Task: estimate the r²SCAN result for Hf3Nb3Si2 (R32) (SL with (m, n) = (1, 1)).
Answer: ΔHf -0.30 eV atom⁻¹

Q: What does LAK give for ordered Si0.5Ge0.5O2 (P2221) (SL with (m, n) = (2, 2))?
A: The calculated bandgap energy is 5.27 eV.

Task: estimate the RPA@r²SCAN result for ordered Sn0.5Ge0.5O2 (Cmmm).
Answer: ΔHf -1.85 eV atom⁻¹

Task: estimate the DFT-LDA result for Y3ZrIr2Rh2 (P4mm) (2 + 2 superlattice).
Answer: density of states within about 0.4 eV of the Fermi energy 0.545 states/eV per atom

Task: estimate the r²SCAN result for ordered Fe2In0.5Ga0.5 (P-3m1) (SL with (m, n) = (1, 1)).
Answer: c13 78.70 GPa, c33 242.6 GPa, c44 58.97 GPa, maximum site-projected spin moment 2.697 μB, orbital magnetic moment μL of the most magnetic species 0.049 μB and Poisson's ratio (Hill) 0.323

Q: What does HSE give for chalcopyrite MgSnSb2?
A: The crystallographic density Dx is 4.632 g/cm^3, the ⟨dNN⟩ is 2.822 Å, the length of lattice vector a is 6.559 Å, the unit cell dimension c is 12.88 Å and the mean interatomic distance between magnesium and its 4 nearest neighbouring atoms is 2.825 Å.

Task: estimate the r²SCAN result for BaAg2ZnGe (Imm2).
Answer: density of states within about 0.4 eV of the Fermi energy 0.330 states/eV per atom

Q: What does mBEEF give for HfZrFe7 (Cm) (1 + 1 superlattice)?
A: The density of states within about 0.4 eV of the Fermi energy is 0.682 states/eV per atom, the spin polarization ratio near the Fermi energy is -28.09 % and the maximum site-projected spin moment is 2.535 μB.

Task: estimate the LDA (VWN) result for MnSnNi6 (P4/mmm) (SL with (m, n) = (1, 1)).
Answer: density of states within about 0.4 eV of the Fermi energy 1.109 states/eV per atom, spin polarization ratio near the Fermi energy 16.64 % and maximum site-projected spin moment 2.882 μB

Q: What does HSE give for MgCdZnHgSe4 (Pmm2) (SL with (m, n) = (1, 1))?
A: The directional harmonic mean hole mass ⟨1/mh*⟩⁻¹ is 0.328 m_0.

Q: What does PET-MAD-S 1.6 (machine-learned potential) give for Pd2AuSn (Fm-3m)?
A: The ΔHf is -0.37 eV atom⁻¹.

Task: estimate the GGA-PBEsol result for In8BiSb (P-3m1) (1 + 1 superlattice).
Answer: ΔHf 0.03 eV atom⁻¹

Task: estimate the BEEF-vdW result for MnCoFe2Al8 (P4/mmm) (1 + 1 superlattice).
Answer: ΔHf -0.35 eV atom⁻¹

Task: estimate the r²SCAN result for Ta5VPdAu (Pm) (SL with (m, n) = (2, 2)).
Answer: density of states within about 0.4 eV of the Fermi energy 0.873 states/eV per atom, spin polarization ratio near the Fermi energy 16.79 % and maximum site-projected spin moment 1.423 μB

Task: estimate the HISS result for ScRuGa (Imma).
Answer: calculated bandgap energy 0.00 eV

Task: estimate the HSE result for MoP (P-6m2).
Answer: calculated bandgap energy 0.00 eV
As measured, MoP (P-6m2) has a band gap of 0 eV (a metal, no gap).

Q: What does HSE03 give for NiRuAl3 (Cmme) (SL with (m, n) = (2, 2))?
A: The calculated bandgap energy is 0.00 eV.

Task: estimate the r²SCAN result for TaMoCoRh (Pmmm).
Answer: density of states within about 0.4 eV of the Fermi energy 0.827 states/eV per atom

Task: estimate the HSE12s result for Sc4AuCuAgCd (R-3m) (SL with (m, n) = (2, 2)).
Answer: V/N 20.0 Å³/atom

Q: What does r²SCAN give for Sr2InSi (Amm2)?
A: The length of lattice vector a is 4.432 Å, the cell parameter along the b axis is 4.816 Å, the unit cell dimension c is 12.03 Å, the crystallographic density Dx is 4.116 g/cm^3, the ⟨dNN⟩ is 3.071 Å and the mean interatomic distance between indium and its 2 nearest neighbouring atoms is 2.754 Å.

Task: estimate the r²SCAN result for FrCsPtH2 (I4mm) (SL with (m, n) = (1, 1)).
Answer: ΔHf -0.37 eV atom⁻¹

Task: estimate the optB86b-vdW result for NiIrGe2 (Pmc21) (SL with (m, n) = (1, 1)).
Answer: density of states within about 0.4 eV of the Fermi energy 0.346 states/eV per atom

Task: estimate the r²SCAN+SOC result for CaIrPtGe2 (P4/nmm) (remark: doubtful: it includes the strain energy of another functional's geometry).
Answer: ΔHf -0.78 eV atom⁻¹

Task: estimate the r²SCAN result for CoSi (Pnma).
Answer: density of states within about 0.4 eV of the Fermi energy 0.466 states/eV per atom

Task: estimate the PET-MAD-S 1.6 (machine-learned potential) result for BaAgSb (P63/mmc).
Answer: V/N 31.7 Å³/atom
As measured, it has a volume of 30.99 Å³/atom (diffraction).

Q: What does PET-OMat-S (machine-learned potential) give for Fe2Ga (P-3m1)?
A: The ΔHf is -0.11 eV atom⁻¹.

Q: What does GGA-PBEsol give for Ti8CoIr (P4/m) (SL with (m, n) = (1, 1))?
A: The V/N is 15.1 Å³/atom.

Q: What does r²SCAN give for ZnSnAsP (P-4) (SL with (m, n) = (2, 2))?
A: The CBM effective mass is 0.06 m_0.

Q: What does GGA-PBEsol give for BaCaAg4 (Pmmm) (1 + 1 superlattice)?
A: The optical reflectance for 589 nm light is 64.39 %, the index of refraction n for 589 nm light is 1.512, the k at 589 nm is 3.267, the index of refraction n for 193 nm light is 0.939 and the k at 193 nm is 1.333.

Q: What does MACE-MPA-0 (machine-learned potential) give for PtAuAg2 (P-3m1) (SL with (m, n) = (3, 3))?
A: The V/N is 17.1 Å³/atom.

Task: estimate the optB86b-vdW result for Cr6CuPt (P-4m2) (2 + 2 superlattice).
Answer: net spin moment 0.06 μB per atom

Task: estimate the MACE-MPA-0 (machine-learned potential) result for HfZrAl3 (C2) (4 + 4 superlattice).
Answer: Hill shear modulus 65.76 GPa, aggregate Young's modulus Y (VRH) 166.8 GPa, Poisson's ratio (Hill) 0.269, speed of sound (longitudinal, polycrystalline) 5.717 km s⁻¹, polycrystalline transverse sound velocity 3.216 km s⁻¹ and elastic-constant Debye temperature TD 404.1 K